Simulation summary

| Formula | Symmetry | Case | measured | Theory | Remark | Result |
|---|---|---|---|---|---|---|
| 3R-copper indium oxide | - | Ag<sub>In</sub>, 1 in 7 | - | DFT-HSE06 | - | calculated largest gap near E<sub>F</sub> 1.171 eV; calculated E<sub>gap</sub> (HOMO-LUMO) 0.521 eV; total spin moment m<sub>s</sub> of the cell 2 μ_B; highest spin moment of any atom 0.536 μ_B |
| triclinic hilgardite (Ca<sub>2</sub>H<sub>2</sub>B<sub>5</sub>O<sub>10</sub>Cl) | P1, no. 1 | neutral V<sub>O</sub> (site 5 of 10), 40-atom cell | - | DFT-PBEsol | - | calculated largest gap near E<sub>F</sub> 4.223 eV; calculated E<sub>gap</sub> (HOMO-LUMO) 4.223 eV |
| ZrSHBr | - | ultrathin sheet | - | HLE17 | - | calculated largest gap near E<sub>F</sub> 2.328 eV; calculated E<sub>gap</sub> (HOMO-LUMO) 2.328 eV |
| CdIn2SnO6 | R3 | neutral O vacancy (site 1 of 2), 30-atom cell | - | DFT-HSE06 | - | calculated largest gap near E<sub>F</sub> 1.256 eV; calculated E<sub>gap</sub> (HOMO-LUMO) 1.256 eV |
| barium indate (Ba<sub>2</sub>In<sub>2</sub>O<sub>5</sub>) | C2/m, no. 12 | K<sub>Ba</sub>, 25% K | Ba2In2O5 (Ima2): optical gap = 2.94 eV (at an unstated temperature, by diffuse reflectance spectroscopy, on a polycrystal) | HISS | - | calculated largest gap near E<sub>F</sub> 3.211 eV; calculated E<sub>gap</sub> (HOMO-LUMO) 3.211 eV; total spin moment m<sub>s</sub> of the cell 1 μ_B; highest spin moment of any atom 0.617 μ_B |
| ZnO2 | Pa-3 | Pd substituting for Zn, 1 in 16 | ZnO2 (Pa-3): band gap = 4.6 eV (nanostructure, optical absorption) | DD-r²SCANH | - | calculated largest gap near E<sub>F</sub> 4.703 eV; calculated E<sub>gap</sub> (HOMO-LUMO) 4.703 eV; total spin moment m<sub>s</sub> of the cell 2 μ_B; highest spin moment of any atom 1.439 μ_B |
| wolframite-type InVO4 | P2/c | P substituting for O (2-fold site), 12.5% P | - | DFT-r2SCAN | - | calculated largest gap near E<sub>F</sub> 0.882 eV; calculated E<sub>gap</sub> (HOMO-LUMO) 0.259 eV |
| Sr<sub>3</sub>Ga<sub>3</sub>Ge<sub>2</sub>TaO<sub>14</sub> | P321, no. 150 | - | - | DFT-HSE06 | - | calculated largest gap near E<sub>F</sub> 5.377 eV; calculated E<sub>gap</sub> (HOMO-LUMO) 5.377 eV |
| MgHgZnSe<sub>3</sub> | P3m1, no. 156 | neutral F<sub>i</sub>, 24-atom cell | - | r²SCAN+SOC | - | calculated largest gap near E<sub>F</sub> 0.894 eV; calculated E<sub>gap</sub> (HOMO-LUMO) 0.000 eV |
| In<sub>4</sub>TeS<sub>3</sub> | Pm, no. 6 | Bi<sub>Te</sub>, 1 in 4 | - | DFT-HSE06 | - | calculated largest gap near E<sub>F</sub> 0.759 eV; calculated E<sub>gap</sub> (HOMO-LUMO) 0.000 eV |
| Cs<sub>4</sub>Au<sub>2</sub>AsSb | Amm2, no. 38 | Se<sub>Sb</sub>, 1 in 4 | - | DFT-r2SCAN | - | calculated largest gap near E<sub>F</sub> 1.140 eV; calculated E<sub>gap</sub> (HOMO-LUMO) 0.000 eV |
| Rb2Sb2SSe3 | P1 | P substituting for Se (site 1 of 3), 1 in 12 | - | DD-RSH-CAM | doubtful | calculated largest gap near E<sub>F</sub> 1.387 eV |